## c-BN, uniaxial strain ∥ [001]: +1.2%
r2SCAN results
calculated smallest direct gap: 9.415 eV
experiment: BN (hexagonal (layered), P63/mmc): smallest direct gap 6.42 eV (film, 300 K, photocurrent excitation spectroscopy)

## TiCaLi2O4 (I-42m, tetragonal)
MACE-MPA-0 (machine-learned potential) results
elastic constant C44: 39.48 GPa
Poisson's ratio (Hill average): 0.337
longitudinal speed of sound in a polycrystal: 5.941 km/s
transverse speed of sound in a polycrystal: 2.947 km/s
elastic Debye temperature: 433.4 K

## GaRu3 (Fm-3m, cubic), fixed Fe3Ga cell
r²SCAN-L results
density of states within about 0.2 eV of the Fermi level: 1.141 states/eV per atom
mean Fermi velocity: 2.145 10⁵ m/s

## ordered Al0.5Ga0.5VO4 (Cm, monoclinic)
r2SCAN results
calculated band gap: 2.60 eV

## LaSnN (P4/nmm)
MACE-MPA-0 (machine-learned potential) results
lowest optical phonon at the zone centre (negative if imaginary): 46.61 cm⁻¹

## MoZrS2SeTe (P1, triclinic)
LDA results
remark: doubtful: it includes the strain energy of another functional's geometry
energy of mixing from Mo2S2SeTe and Zr2S2SeTe in the Cm structure: 60.61 meV/atom

## ordered Ba1.25Sr0.75Au (Cm, monoclinic)
SevenNet-l3i5 (machine-learned potential) results
formation energy: -0.63 eV per atom

## InPt2Sc3 (P4/mmm, tetragonal)
PBEsol results
formation energy: -0.97 eV per atom

## Zn4SeTe3 (R-3m)
HISS results
calculated band gap: 0.00 eV

## Al3La2Ge (P-6m2, hexagonal), fixed Sr2Al3Ge cell
r2SCAN results
resistivity times mean free path, ρλ (along c): 30.98 10⁻¹⁶ Ω m²

## ZnBaSr4 (P4/mmm, tetragonal)
r²SCAN+SOC results
density of states within about 0.4 eV of the Fermi level: 1.176 states/eV per atom

## Hf6CNO (P312, trigonal)
HSE06 results
volume: 15.6 Å³ per atom

## AuTe2S (Cm, monoclinic)
rVV10 results
density of states within about 0.2 eV of the Fermi level: 0.437 states/eV per atom
mean Fermi velocity: 5.506 10⁵ m/s

## Al3Rh2Ti (Pm, monoclinic)
PBEsol results
phonon-limited resistivity at 300 K: 53.2 μΩ cm

## ordered Zr0.25Ti0.75Sb0.5P0.5 (P3m1, trigonal)
r2SCAN results
formation energy: -1.08 eV per atom

## chalcostibite CuSbS2, (001)-plane biaxial strain: -2.4%
HSE06 results
remark: without LO-TO splitting
highest zone-center phonon: 359 cm⁻¹
experiment: CuSbS2 (orthorhombic chalcostibite, Pnma): highest zone-centre phonon 332 cm⁻¹ (film, Raman spectroscopy)